Simulation summary

Within r2SCAN+D3(BJ), NaCl-type BaS (+1% biaxial strain in the (001) plane) (remark: doubtful) is found to have a conduction-band effective mass of 0.43 mₑ. wurtzite BeO (#186) (at 6 GPa) was studied in TASK, where its conduction-band effective mass equals 0.59 mₑ. As measured, CdGa2S4 (I-4) at ambient pressure has an electron mass of 0.19 m_e (single crystal, in the basal plane, 10 K, analysis of measured exciton spectra). Within TASK, defect chalcopyrite CdGa2S4 (#82) (at 1.5 GPa) is found to have a conduction-band effective mass of 0.30 mₑ. Within DFT-LDA, Li2O (#225) (at 2.5 GPa) is found to have a conduction-band effective mass of 0.50 mₑ. When CdS (hexagonal, P63mc) at ambient pressure is measured, the electron mass is 0.21 m_e. Within DFT (PBE), wurtzite CdS (P63mc) (at 4 GPa) is found to have a conduction-band effective mass of 0.14 mₑ. In the lab, SnO2 (P42/mnm) shows an electron mass of 0.3 m_e (density-of-states). rutile SnO2 (P42/mnm) was studied in DFT (PBEsol), where its conduction-band effective mass equals 0.18 mₑ. 2H-CuGaO2 (P63/mmc) was studied in rev-vdW-DF2, where its conduction-band effective mass equals 0.45 mₑ. In experiments on Cu2O (Pn-3m), the electron mass is 0.99 m_e. cuprite (Cu2O) was studied in WC, where its conduction-band effective mass equals 0.94 mₑ. When unstrained CdTe (zincblende, F-43m) is measured, the electron mass is 0.1 m_e. zinc-blende CdTe (F-43m) (+1% biaxial strain in the (001) plane, other dimensions held) was studied in DFT (PBE), where its conduction-band effective mass equals 0.05 mₑ. MgGeN2 (#122) was studied in DFT (PBEsol), where its conduction-band effective mass equals 0.23 mₑ. AlBP2 (#115) was studied in DFT-LDA, where its conduction-band effective mass equals 0.43 mₑ. ScAlN2 (P3m1) (on the lattice of ScGaN2) was studied in DFT (r2SCAN), where its conduction-band effective mass equals 1.17 mₑ.